{"compound": "In2N", "space_group": "R-3m", "method": "r2SCAN-L", "average volume per atom [A^3/atom]": 17.6}
{"compound": "RbLiHfF₆", "space_group": "#149", "method": "SCAN+rVV10", "average volume per atom [A^3/atom]": 16.3}
{"compound": "CaCuO₂", "space_group": "#123", "system": "+1.6% (110) biaxial strain", "method": "PBEsol", "average volume per atom [A^3/atom]": 11.8}
{"compound": "HfZr₄", "space_group": "#71", "system": "-1% (010) biaxial strain", "method": "PET-MAD-S 1.6 (machine-learned potential)", "average volume per atom [A^3/atom]": 22.8}
{"compound": "YCu₂Ga₃", "space_group": "#191", "method": "AM05", "average volume per atom [A^3/atom]": 15.9}
{"compound": "MgCdSSe", "space_group": "#160", "system": "-0.75% (0001) biaxial strain", "method": "PBEsol+D3", "average volume per atom [A^3/atom]": 24.4}
{"compound": "Au2N2C2SO", "space_group": "Pm", "system": "+3% biaxial strain in the (001) plane", "method": "HSE06+D3", "average volume per atom [A^3/atom]": 19.6}
{"compound": "GeSi₅", "space_group": "#44", "system": "-2.25% strain applied along the [010] axis", "method": "r2SCAN", "average volume per atom [A^3/atom]": 20.2}
{"compound": "Cd₄SSe₂Te", "space_group": "#38", "method": "PBEsol", "average volume per atom [A^3/atom]": 28.7}
{"compound": "Ge2BiInTe5", "space_group": "Cm", "method": "r2SCAN", "average volume per atom [A^3/atom]": 33.1}
{"compound": "HfSnSi₂CGe₃", "space_group": "#8", "method": "r2SCAN", "average volume per atom [A^3/atom]": 20.1}
{"compound": "TiWC", "space_group": "#31", "method": "r2SCAN+SOC", "average volume per atom [A^3/atom]": 12.5}
{"compound": "CuAgZnSnS₄", "space_group": "#82", "method": "B3PW91", "average volume per atom [A^3/atom]": 21.7}
{"compound": "HgTe", "space_group": "#216", "method": "PET-MAD-S 1.6 (machine-learned potential)", "average volume per atom [A^3/atom]": 35.6, "measured": "volume = 34.01 Å³/atom (diffraction)"}
{"compound": "rock-salt CdSe", "system": "+1.2% (110) biaxial strain", "method": "HSE06", "average volume per atom [A^3/atom]": 23.3, "measured": "unstrained CdSe (P63mc): volume = 28.05 Å³/atom (diffraction)"}
{"compound": "In₂Ga₂AsSb₂P", "space_group": "#6", "method": "SOGGA", "average volume per atom [A^3/atom]": 27.2}